[PET-OMAD-S (machine-learned potential)] SnPbSTe (P21/m): isotropic shear modulus μ (Hill approximation) = 24.25 GPa, aggregate Young's modulus Y (VRH) = 61.85 GPa, Poisson's ratio (Voigt–Reuss–Hill average) = 0.275, longitudinal acoustic velocity (polycrystalline average) = 3.313 km/s, v_t (polycrystal) = 1.845 km/s, Θ_D (elastic) = 200.7 K
[HSE06+D3] C4H6N6O3 (C2/c), at a pressure of 2 GPa: a = 12.45 Å, cell length b = 8.812 Å, cell length c = 6.629 Å, mass per unit volume = 1.882 g/cc, mean nearest-neighbor separation = 1.144 Å, minimum first-shell coordination distance d_min of C = 1.289 Å; vs experiment: C4H6N6O3 (C2/c): a = 12.844, b = 8.919, c = 6.988 Å (100 K, X-ray diffraction, on the paper's own axes)
[PET-OMat-S (machine-learned potential)] AuNb (Pnma): lowest optical-branch frequency at the BZ center (negative for an imaginary mode) = 27.52 cm⁻¹
[vdW-DF2] Sn2HfS2Se4 (P3m1): formation enthalpy = -0.70 eV per atom
[PBEsol] Cr3Al2Ga2 (Cmmm): DOS near E_F (about ±0.2 eV) = 0.923 states/eV per atom, near-E_F spin polarization = 51.82 %, maximum local spin moment = 1.929 μB
[r2SCAN] ZnCdMnNbO6 (P1), no spin: average volume per atom = 10.6 A^3/atom
[HSE06+D3] C10H12P2O4 (P-1), at a pressure of 0.5 GPa: computed band-gap energy = 4.80 eV
[PBEsol] Zn4CoMn (Immm), in the MnRuZn4 lattice: DOS near E_F (about ±0.2 eV) = 0.404 states/eV per atom, near-E_F spin polarization = -13.36 %, maximum local spin moment = 3.433 μB
[HSE06] Hg3MgS2Se2 (R3m), (0001) biaxial strain, ε = -1%: computed E_g^dir = 0.511 eV
[PET-MAD-S 1.6+D3(BJ) (machine-learned potential)] AlScBr6 (Fm-3m): bulk modulus B = 39 GPa
[r2SCAN+rVV10+SOC] CaH2 (calcium hydride) (P4/nmm): average volume per atom = 12.0 A^3/atom; vs experiment: CaH2 (Pnma): volume = 12.25 Å³/atom (150 K, diffraction)
[MACE-MPA-0 (machine-learned potential)] ZnCd6Te7 (R3m): average volume per atom = 35.8 A^3/atom